DFT results

crystal  symmetry  system  functional  calculated energy band gap [eV]  lab value
ordered In0.8Al0.2P  #82  -  DD-r²SCANH  2.07  In0.8Al0.2P (P63mc): band gap = 1.8 eV (nanostructure, 300 K, broad cathodoluminescence peak assigned to the shell)
Li2TlGaTe4  #82  -  mBJ  1.42  -
TaMo5  #123  -  BLYP  0.00  -
Cd2Si2PSbAs2  #5  +2% uniaxial strain along [010]  r²SCAN0  2.05  -
MgMo2O4  #227  -  HSE  0.00  -
CsRb2InI6  #146  -  DD-RSH-CAM  4.29  -
KNaTeBr4Cl2  #5  -  r²SCAN  2.89  -
Ga3BP3Bi  #38  -  GGA-PBEsol  0.28  -
LaLuO3  #156  -  GGA-PBEsol  4.02  LaLuO3 (perovskite, Pnma): optical gap = 5.6 eV
Ti3SiN2  #194  on the lattice of Ti3GeN2  r²SCAN  0.00  -
PdNiGe  #129  -0.75% biaxial strain in the (110) plane  HSE12s  0.00  -
chalcopyrite AgGaSe2  -  +2.4% uniaxial strain along [110]  HSE  1.39  unstrained AgGaSe2 (chalcopyrite, I-42d): band gap = 1.8 eV (298 K)
LaAu3B  #221  -  GGA-PBEsol  0.00  -
WCl6  R-3  -  revM11  7.82  -
Zr2Ti2PbP  #107  -  HSE  0.00  -
YSc6InN8  #65  -  r²SCAN  0.81  -